Computed values

Sc2Hf2Pd9Pt3 [I4/mmm] / MS0 / calculated energy gap: 0.0 eV
Mg2ZrTi [P4mm], (110) surface, 8.4 Å film / EAM (force field) / surface formation energy: 1.0 J m⁻²
Zr3AlS [Cmcm], neutral Al-on-Zr antisite (15-fold site), 30-atom cell / optB88-vdW / N(E) within ~0.4 eV of E_F: 0.667 states/eV per atom
Ni₂MnGa [I4/mmm] / PBEsol+DMFT / largest persistent d-electron local moment in the paramagnet: 3.347 μB / largest instantaneous d-electron local moment: 3.537 μB
ThCr2Si2-type SrRh₂As₂, (101) facet, 7.6 Å thin film / r2SCAN meta-GGA / surface formation energy: 0.8 J m⁻²
KAgF₃ [Pnma] / HISS / N(E) within ~0.4 eV of E_F: 0.217 states/eV per atom
MnZnF₄ [Pnc2] / HSE06 hybrid DFT (remark: not the ground state) / a: 5.283 angstrom / b: 4.844 angstrom / lattice constant c: 5.778 angstrom
chalcopyrite MgGeP₂ / DSH / calculated width of the largest electronic gap close to E_F: 2.171 eV / calculated energy of the lowest unoccupied state relative to the highest occupied state: 2.171 eV [experimental value: MgGeP2 (sphalerite, F-43m): band gap = 2.0 eV]
NiPt₃S₄ [Fmmm] / DFT-LDA / calculated energy gap: 0.0 eV
Na₂AgTlF₆ [R3], neutral sodium-site vacancy (VNa) (site 2 of 2), 30-atom host supercell / r2SCAN meta-GGA / average outward relaxation of the first-neighbor shell around the defect: 0.240 angstrom / maximum displacement of a host atom from its unrelaxed position: 0.382 angstrom
SrZn3Ga [I4mm], neutral Sr vacancy, 25-atom cell, from the pure elements / DFT (PBEsol) / E_form: 3.2 eV
Hf₄Zr₂FeAs₂ [Amm2] / HSE06 hybrid DFT / N(E) within ~0.4 eV of E_F: 0.548 states/eV per atom / isotropic shear modulus μ (Hill approximation): 86.85 GPa / Hill-averaged Young's modulus: 215.9 GPa / largest normal-mode wavenumber at the simulation cell's Brillouin-zone center: 234.9 cm-1 / Hill-averaged Poisson ratio: 0.243 / speed of sound (longitudinal, polycrystalline): 4.872 km/s
Y₃ZnGa₃Ge₂ [P6̄2m], (101̄0) facet, 6.1 Å thin film / HISS / electron work function: 3.0 eV
Bi₂Se₂Te [R3m], 2D slab, 1L / HISS / calculated energy gap: 1.6 eV [experimental value: bulk Bi2Se2Te (alloy, R-3m): band gap = 0.25 eV (ARPES at 10-80 K)]
LaAu₃Ge [Cm], (010) facet, 6.5 Å thin film / HSE06 hybrid DFT / N(E) within ~0.2 eV of E_F: 0.411 states/eV per atom
KGaPo₂ [I4/mcm] / DFT (PBEsol) / lowest Γ-point phonon frequency excluding acoustic modes (imaginary reported as negative): 40.15 cm-1
HfTaNb [P3m1] / PET-OMAD-S (machine-learned potential) / formation energy per atom: 0.1 eV atom⁻¹
NiZrP₂ [P4/nmm] / r2SCAN meta-GGA / a: 3.595 angstrom / lattice constant c: 8.946 angstrom / mass density: 6.085 g/cm3 / average nearest-neighbour interatomic distance: 2.449 angstrom / shortest interatomic distance d_min: 2.258 angstrom
SiGe₂N₄ [P2₁/m], (010) facet, 6.0 Å thin film / r2SCAN meta-GGA / surface formation energy: 2.4 J m⁻²
BaCa₂Au₂ [Cmc2₁], neutral gold-site vacancy (VAu) (7-fold site), 30 atoms per supercell, pure elements as reference / WC (remark: doubtful: it includes the strain energy of another functional's geometry) / E_form: 1.5 eV
BaAu₂AgGa [I4̄m2], neutral gallium-site vacancy (VGa), 25-atom host supercell / r2SCAN meta-GGA / average outward relaxation of the first-neighbor shell around the defect: 0.314 angstrom / maximum displacement of a host atom from its unrelaxed position: 0.343 angstrom
Ta₄Cu₃ [P6/mmm] / DFT (PBEsol) / N(E) within ~0.4 eV of E_F: 0.793 states/eV per atom
SrNi2Si2N [I4/mmm], (100) surface, 9.5 Å film / vdW-DF2 / N(E) within ~0.2 eV of E_F: 0.496 states/eV per atom
Fe₃Co₄Ga [P4/mmm], neutral iron-site vacancy (VFe) (site 3 of 3), 32-atom host supercell / r2SCAN+rVV10 / N(E) within ~0.4 eV of E_F: 0.509 states/eV per atom / spin polarisation in the vicinity of the Fermi level: -37.12 % / total spin magnetic moment of the cell: 54.59 μB / largest on-site spin moment: 3.000 μB